We ran hybrid DFT (HSE06) on monoclinic Ag2 Cd1 S3 Se1 Sn1 (space group Cm, monoclinic) and found that its cell volume per atom is 26 Å^3/atom. We ran vdW-DF-C09 on a Bi substitutional on Hg (Bi_Hg) in monoclinic Cd1 Hg2 S3 (space group C2, monoclinic) (1 in 8) (remark: doubtful: it includes the strain energy of another functional's geometry) and found that its energy of substitution is 0.2 eV. We ran BEEF-vdW on the (10-10) face of hexagonal Ta1 V2 (space group P63/mmc, hexagonal) (8.7 Å film) and found that its WF is 4.3 eV. When a neutral Ga vacancy (site 1 of 7) in Mg3Ga13 (space group Amm2) (32-atom cell) is calculated with DFT (r2SCAN), the N(E) within ~0.4 eV of EF is 0.361 states/eV per atom. When the (100) face of monoclinic Au1 In1 Pd4 (space group C2/m, monoclinic) (4.2 Å film) is calculated with vdW-DF-C09, the theoretical energy band gap is 0.0 eV. When triclinic Al1 Ga1 Rb2 S1 Se3 (space group P1, triclinic) is calculated with DFT (r2SCAN), the E_form is -1.3 eV atom⁻¹. When the (10-10) face of hexagonal In1 La3 Ru1 (space group P63/mmc, hexagonal) (6.5 Å film) is calculated with DFT-PBEsol, the E_surf is 0.7 J/m^2. We ran optB88-vdW on neutral interstitial H (H_i) in hexagonal Ba1 Ga2 Ir1 (space group P63/mmc, hexagonal) (32-atom cell, from the pure elements) (remark: doubtful: it includes the strain energy of another functional's geometry) and found that its ΔEf is -0.4 eV. We ran vdW-DF2 on the (11-20) face of rhombohedral BaBiO3 (space group R-3, rhombohedral) (6.2 Å film) (remark: doubtful: it includes the strain energy of another functional's geometry) and found that its E_surf is 0.7 J/m^2. When delafossite CuInO2 (space group R-3m) is calculated with DFT (r2SCAN), the cell volume per atom is 14 Å^3/atom. In experiments on CuInO2 (R-3m), the volume is 13.60 Å³/atom (diffraction). When the (100) face of orthorhombic In1 S1 Y3 (space group Cmcm, orthorhombic) (5.8 Å film) is calculated with hybrid DFT (HSE06), the theoretical energy band gap is 0.0 eV. We ran r2SCAN+D3(BJ) on a Sn substitutional on Al (Sn_Al) in rhombohedral LaAlO3 (space group R-3c, rhombohedral) (1 in 8) and found that its energy of substitution is 7.6 eV. When monoclinic O4 V1 Zr1 (space group C2/m, monoclinic) is calculated with DFT-PBEsol, the E_form is -2.9 eV atom⁻¹. When a neutral vacancy on the Al sublattice (V_Al) (site 3 of 6) in trigonal Al6 Cu3 Ru1 (space group P3m1, trigonal) (30-atom cell, from the pure elements) is calculated with DFT-PBEsol, the ΔEf is 2.8 eV. When the (110) surface of ScTiCo2 (space group Fm-3m) (4.3 Å film) is calculated with DFT (LDA), the magnetization M is 0.0 μ_B/atom. When the (100) face of tetragonal Co2 Nb2 Rh1 (space group P4/mbm, tetragonal) (13.5 Å film) is calculated with BEEF-vdW, the WF is 4.2 eV. When the (010) face of orthorhombic Br5 Fr4 Rb1 (space group Immm, orthorhombic) (7.3 Å film) is calculated with r2SCAN+SOC (remark: doubtful: it includes the strain energy of another functional's geometry), the E_surf is 0.1 J/m^2. We ran rev-vdW-DF2 on monoclinic Mo1 S1 Se2 Te1 W1 (space group Cm, monoclinic) and found that its effective mass of electrons is 0.60 m₀. We ran DFT (LDA) on a neutral vacancy on the Rh sublattice (V_Rh) in tetragonal Bi2 Rh1 Y1 (space group P4/nmm, tetragonal) (32-atom cell) and found that its N(E) within ~0.4 eV of EF is 0.638 states/eV per atom. When PdNi5 (space group P-62m) is calculated with hybrid DFT (HSE06), the magnetization M is 0.7 μ_B/atom. When a neutral vacancy on the Ir sublattice (V_Ir) (site 3 of 3) in tetragonal Ca2 Ir4 P3 Zn1 (space group P-4m2, tetragonal) (30-atom cell) is calculated with DFT (r2SCAN), the avg. 1NN radial relaxation around the defect (+ outward, − inward) is -0.178 Å and the largest atomic shift in the host crystal is 0.585 Å. When the (100) surface of Hg2SnSiAs4 (space group I-4) (15.0 Å film) is calculated with DFT (r2SCAN), the E_surf is 0.6 J/m^2. We ran DFT-PBEsol on the (11-20) face of trigonal Hf1 N4 Nb2 V1 (space group P3m1, trigonal) (4.4 Å film) and found that its theoretical energy band gap is 0.0 eV. When rhombohedral Ni3 Pd1 Sc4 (space group R-3m, rhombohedral) is calculated with PET-OMat-S (machine-learned potential), the cell volume per atom is 16 Å^3/atom.